DFT-PBEsol gives ordered Ta0.5Nb0.5P (space group Imm2) (uniaxial strain ε = -1% along [010]) a lowest optical phonon at the zone centre (negative if imaginary) of 162.0 cm⁻¹.
Experimentally, unstrained MgSiO3 (Pbca) has an electronic permittivity of 2.69 (along b, 60 K, polarised infrared reflectance). Experimentally, unstrained MgSiO3 (enstatite, Pbca) has a size of the birefringence of 0.009 (single crystal, at 589 nm, natural gem mineral). Experimentally, unstrained MgSiO3 (phase not stated) has a refractive index of 1.65 (at 589 nm). DFT-PBE gives LiNbO3-type MgSiO3 ((0001) plane strained biaxially by +2.4%, remaining dimensions unchanged) a lowest optical phonon at the zone centre (negative if imaginary) of 253.1 cm⁻¹, a mean electronic relative permittivity of 3.470, a long-wavelength refractive index (mean over directions) of 1.863 and a birefringence (extraordinary less ordinary index) of 0.000.